First-principles data

Crystal	Symmetry	Case	Functional	Remark	Result	experimental value
B3 zinc oxide (110)	-	d$_{slab}$ = 6.5 Å	DFT (LDA)	-	ionisation energy 6.43 eV	ZnO (P63mc): ionisation energy 7.82 eV (photothreshold)
intermetallic YNi$_{2}$	Fd$\bar{3}$m	-	DFT-PBE	-	near-Fermi-level density of states (DOS, window half-width ≈ 0.4 eV) 0.709 states/eV per atom	-
MgCdTe2	I-42d	(110) surface, 9.1 Å film	HSE06@PBE	-	electron affinity (EA) 3.30 eV	-
thorium manganese selenide (ThMnSe$_{3}$)	Cmcm	P incorporated on the Se sublattice (5-fold site), 16.7% P-doped	DFT-PBEsol	not the ground state	near-Fermi-level density of states (DOS, window half-width ≈ 0.4 eV) 0.491 states/eV per atom; spin polarization near E$_{F}$ -11.31 %; net spin magnetic moment per cell 6.406 Bohr magnetons; maximum atom-resolved spin moment 3.607 Bohr magnetons	-
CdBiO$_{2}$Cl	P2$_{1}$/m	-	PBE+D3	-	atomic volume 19.8 Å3/atom	volume 18.65 Å³/atom (293 K, diffraction)
tantalum niobium nitride (TaNbN)	P4/nmm	-	MACE-MPA-0 (machine-learned potential)	-	E$_{f}$ -0.74 eV atom⁻¹	-
ThOSe	P4/nmm	-	PBE0	-	calculated widest band gap in the vicinity of the Fermi level 2.296 eV; calculated electronic gap between occupied and empty levels 2.296 eV	band gap 1.65 eV (single crystal, single-crystal optical absorption)
intermetallic Ni$_{2}$AuCuSn$_{4}$	P2/m	-	DFT-PBE	-	near-Fermi-level density of states (DOS, window half-width ≈ 0.4 eV) 0.426 states/eV per atom	-
HfWN2	P-6m2	(11-20) surface, 8.8 Å film	DFT-PBE	-	electron work function 4.23 eV	-
HInO$_{2}$	Pmn2$_{1}$	neutral vacant In site, periodic cell with 32 atoms	HSE06+D3(BJ)	-	calculated electronic gap between occupied and empty levels 1.651 eV; net spin magnetic moment per cell 3 Bohr magnetons; maximum atom-resolved spin moment 0.630 Bohr magnetons	-
gallium aluminum arsenide (Ga$_{2}$Al$_{3}$As$_{5}$)	Cm	(11$\bar{2}$0)-oriented surface, d$_{slab}$ = 4.0 Å	DFT-PBEsol	-	surface energy 0.63 J/m^2	-
Ge$_{3}$Si$_{5}$	Amm2	-	DFT-r2SCAN	-	G$_{Hill}$ 64.86 GPa; Young's modulus E in the Hill approximation 156.2 GPa; Hill-averaged Poisson ratio 0.204; estimated Vickers hardness (empirical correlation) 9.793 GPa; polycrystalline longitudinal sound velocity 7.021 km/s; isotropic aggregate V$_{S}$ 4.280 km/s	-
yttrium manganese silicide (YMnSi)	P4/nmm	(100)-oriented surface, d$_{slab}$ = 3.9 Å	DFT-PBEsol	doubtful	near-Fermi-level density of states (DOS, window half-width ≈ 0.2 eV) 0.548 states/eV per atom; spin polarization near E$_{F}$ -31.25 %	-
6H-ZnS	P63mc	As substituting for S (site 2 of 3), 1 in 18	r2SCAN+D3(BJ)	-	substitution energy 2.92 eV	-
intermetallic Cu$_{2}$Ag$_{4}$GaSn	Amm2	-	PET-OMat-S (machine-learned potential)	-	atomic volume 16.9 Å3/atom	-
Ni2InBi	Pmn21	(100) surface, 4.0 Å film	PW91	-	calculated E$_{g}$ 0.00 eV	-
SiGe$_{3}$O$_{8}$	Immm	-	PBE+D3	doubtful: it includes the strain energy of another functional's geometry	SiO$_{2}$–GeO$_{2}$ mixing energy (P42/mnm endmembers as reference) 16.51 meV/atom	-
In$_{4}$Se$_{3}$S	P3m1	-	PBE+D3(BJ)	-	unit-cell parameter a 3.992 angstrom; lattice parameter c 16.73 angstrom	-
Sn$_{2}$Pt$_{2}$S$_{7}$Se	Cm	-	DFT-PBEsol	-	calculated E$_{g}$ 0.98 eV	-
CGeSi$_{14}$	P$\bar{4}$2m	P incorporated on the Si sublattice (site 4 of 5), on 1 of 28 sublattice sites	DFT-PBE	doubtful	substitution energy 0.23 eV	-
Al$_{2}$Cl$_{5}$F	-	ultrathin sheet	DFT-r2SCAN	doubtful	ionisation energy 8.08 eV	-
cobalt platinum silicide (CoPtSi$_{4}$)	R$\bar{3}$m	Fe incorporated on the Co sublattice, on 1 of 4 sublattice sites	optB88-vdW	-	near-Fermi-level density of states (DOS, window half-width ≈ 0.4 eV) 0.265 states/eV per atom	-
silver aluminum sulfide (11$\bar{2}$0)	P3m1	d$_{slab}$ = 5.2 Å	DFT-PBE	-	electron affinity (EA) 4.66 eV	-
α-arsenic telluride (100)	C2/m	d$_{slab}$ = 13.9 Å	DFT-PBEsol	-	electron affinity (EA) 4.37 eV	-